DFT results

* PbFCl-type calcium hydride chloride: DFT (r2SCAN) volume 17 Å³ per atom [experiment: volume = 16.96 Å³/atom (diffraction)]
* Nb$_{2}$CS MAX phase [P6$_{3}$/mmc, No. 194]: DFT (r2SCAN) volume 14 Å³ per atom
* rhombohedral NaNi$_{2}$Te$_{3}$ [R-3m, No. 166]: DFT (r2SCAN) volume 31 Å³ per atom
* AlIrRuFe2 [#107]: DFT (r2SCAN) volume 13 Å³ per atom
* rhombohedral YCo$_{3}$ [R-3m, No. 166]: DFT (r2SCAN) volume 15 Å³ per atom [experiment: volume = 14.77 Å³/atom (diffraction)]
* orthorhombic Sr$_{2}$CoO$_{4}$ [Ama2, No. 40]: DFT (r2SCAN) volume 16 Å³ per atom
* Mg7Al2O10 [P-1]: r²SCANh volume 9 Å³ per atom
* orthorhombic EuBrCl [Pnma, No. 62]: r²SCAN+rVV10 volume 26 Å³ per atom
* InS [I4/mcm]: r²SCAN+rVV10 volume 25 Å³ per atom [experiment: InS (Pnnm): volume = 23.29 Å³/atom (diffraction)]
* tetragonal zirconium fluoride [I4/mmm, No. 139]: DFT (r2SCAN) volume 14 Å³ per atom [experiment: ZrF4 (P42/m): volume = 12.04 Å³/atom (293 K, diffraction)]
* tetragonal BaMg$_{2}$FeTe$_{4}$Br [I4/mcm, No. 140]: DFT-PBE volume 29 Å³ per atom
* tetragonal Ta$_{2}$MnCo$_{4}$Ir [P4/mmm, No. 123]: DFT-PBE volume 13 Å³ per atom
* Y3Rh2IrSn3 [P-62m]: DFT (r2SCAN) volume 21 Å³ per atom
* monoclinic FePdOCl$_{3}$ [P2$_{1}$/m, No. 11]: r²SCAN+U+rVV10 volume 20 Å³ per atom
* FrTi2F6 [C2/c]: r²SCAN+U volume 17 Å³ per atom
* Ni2MnGeO6 [C2/m]: r²SCAN+rVV10 volume 10 Å³ per atom
* orthorhombic HfZr$_{5}$Pt$_{3}$ [Fmmm, No. 69]: DFT (r2SCAN) volume 20 Å³ per atom
* rhombohedral EuHfN$_{2}$ [R-3m, No. 166]: DFT (r2SCAN) volume 14 Å³ per atom
* trigonal Tl$_{6}$PbI$_{10}$ [P-31c, No. 163]: r²SCAN+rVV10 volume 38 Å³ per atom
* tetragonal NaMn$_{2}$SbS [I4$_{1}$md, No. 109]: r²SCAN+rVV10 volume 23 Å³ per atom
* triclinic P$_{2}$TeO$_{7}$ [P1, No. 1]: DFT (r2SCAN) volume 14 Å³ per atom
* 12R-BaCrO$_{3}$: DFT (r2SCAN) volume 13 Å³ per atom
* Na5Sc3Zr2Se10 [C2/m], no spin: r²SCAN+rVV10 volume 22 Å³ per atom
* hexagonal AcAuSn [P6$_{3}$mc, No. 186]: r²SCAN+rVV10 volume 29 Å³ per atom
* Li2HfS3 [P21/m]: rev-vdW-DF2 volume 18 Å³ per atom
* Co3SmB2 [No. 191], non-spin-polarized: DFT-PBE volume 11 Å³ per atom [experiment: Co3SmB2 (P6/mmm): volume = 11.29 Å³/atom (diffraction)]
* monoclinic SmCuS$_{2}$ [P2$_{1}$/c, No. 14]: r²SCAN+rVV10 volume 19 Å³ per atom [experiment: volume = 19.29 Å³/atom (diffraction)]
* rhombohedral Cs$_{3}$SbS$_{3}$ [R3c, No. 161]: DFT (r2SCAN) volume 40 Å³ per atom
* rhombohedral Al$_{3}$Cr$_{2}$V$_{3}$O$_{12}$ [R3, No. 146]: r²SCAN+U volume 9 Å³ per atom
* tetragonal CaPt$_{4}$Pb$_{2}$ [I4/mcm, No. 140]: DFT (r2SCAN) volume 21 Å³ per atom
* trigonal LiSiON [P3m1, No. 156]: DFT (r2SCAN) volume 9 Å³ per atom
* orthorhombic manganese silicon nitride [Pna2$_{1}$, No. 33]: DFT-PBE volume 11 Å³ per atom [experiment: volume = 10.83 Å³/atom (diffraction)]